Simulation summary

r²SCAN+U predicts that MgMn₂(PO₄)₂ (P1̄) has a bulk modulus of 81 GPa.

r2SCAN predicts that Ag₂InAlSe₄ (I4̄) has a volume of 26.3 Å³ per atom.

r2SCAN predicts that the (112̄0) face of Ca₂RhZn₆ (R3̄m) has a work function of 3.62 eV.

r²SCAN+rVV10 gives Na₂Sr₆Ni (Fm3̄m) a magnetic moment of 0.00 μB per atom.

r2SCAN predicts that CuRh₂Te₄ (Fd3̄m) has a volume of 23.9 Å³ per atom.

G0W0@r²SCAN gives Na₃SnF₇ (Imma) a theoretical band gap by G0W0 of 10.36 eV.

r2SCAN gives Cu₂CdSnSe₃S (Cm) a shear modulus of 23 GPa and a Young's modulus of 61 GPa.

r2SCAN gives the (131) face of Ta₈B₁₁ (Cmcm) a surface energy of 2.79 J/m².

HSE06 (on a learned potential's structures, which DFT didn't relax again where its forces were small, with any size correction from that potential's own relaxations, and in HSE06's lattice) gives ZnMnSi₂O₆ (C2/c) (remark: here with no correction for the supercell's size) a migration barrier for interstitial Cu along the easiest path, by HSE06 of 0.439 eV.

r²SCAN+rVV10 gives BiInO₄ (P2/c) a shear modulus of 59 GPa and a Young's modulus of 157 GPa.

PBEsol gives the (105) face of ThCr2Si2-type YIr₂Si₂ a work function of 4.08 eV.

r²SCAN+D4 predicts that La3N2 (P-3m1) has an exfoliation energy of 85.0 meV/Å² and an exfoliation energy without the dispersion term of 76.41 meV/Å².

r2SCAN predicts that a neutral O vacancy in Sr2IrTaO6 (C2/m) (O-rich) has a formation energy of 4.66 eV.

r2SCAN gives HfTiN2 (P4/mmm) a shear modulus of 182 GPa and a Young's modulus of 451 GPa.

r2SCAN gives PdAg₄₀Au₁₅ (P1) a theoretical band gap of 0.00 eV.

Experiment gives CdS0.8Te0.2 (alloy, wurtzite, P63mc) an optical gap of 2.0 eV (film, direct allowed transition, optical transmission). HSE06 gives Cd₅TeS₄ (I4̄) a theoretical band gap of 1.91 eV.

r2SCAN gives Zr3WN6 (Iba2) a shear modulus of 91 GPa and a Young's modulus of 229 GPa.

PBEsol predicts that the (001) face of ScSnO (P4/nmm) has a surface energy of 1.02 J/m².

r2SCAN predicts that Co₃Ni₅ (Cmmm) has a mean energy of a set of vacancies of 1.63 eV.

r2SCAN predicts that Sr₃Cd₂Sn₃ (Cmcm) has a formation energy of -0.65 eV per atom.

r²SCAN+rVV10 predicts that In₃Se₄ (R3̄m) has a volume of 25.2 Å³ per atom.

r2SCAN predicts that YTa₂N₄ (Pnma) has a density of 10.26 g/cm³, an energy above competing phases of 75 meV/atom, a cohesive energy of 7.07 eV/atom and a states at Fermi level of 0.28 per eV per atom.

r2SCAN predicts that TiTa₂Mo (F4̄3m) has a density of 12.38 g/cm³, an energy above competing phases of 128 meV/atom, a cohesive energy of 6.55 eV/atom and a states at Fermi level of 1.48 per eV per atom.

DD-r²SCANH with spin-orbit coupling gives Ba₃Mo₂O₉ (R3̄c) a theoretical band gap of 5.17 eV.

r2SCAN gives the (103̄) face of Al₇ZrTi₈N₁₆ (P1̄) a work function of 2.61 eV.

LDA gives chalcopyrite MgSnAs2 (I-42d) a density of 4.55 g/cm³ and an energy above competing phases of 34 meV/atom.

PBEsol gives the (331) face of Heusler Ni₂ZrGa (spin polarisation off) a surface energy of 1.99 J/m².

r2SCAN gives La₄Cu₃O₄S₄ (I4̄2m) a bulk modulus of 82 GPa.

r²SCAN+rVV10 predicts that Cu2ZnIn2S5 (I-42d) has a magnetic moment of 0.00 μB per atom.

a hybrid's calculation of manganese's light (HSE06 ΔSCF on r²SCAN+U's structure, scaled to measurement) gives lithium magnesium orthophosphate (LiMgPO₄) (Pnma) an energy of Mn²⁺'s emission of 1.919 eV.

r2SCAN gives interstitial Cl in CoNi7Si8 (P-1) (remark: with the framework broken) a binding energy of one added Cl atom of -4.68 eV.

r²SCAN+rVV10 predicts that orthorhombic gadolinium scandium oxide has a largest atomic moment of 6.85 μB, a magnetisation of 0.00 T and a lead of parallel spins over the best other order of -2 meV per magnetic atom.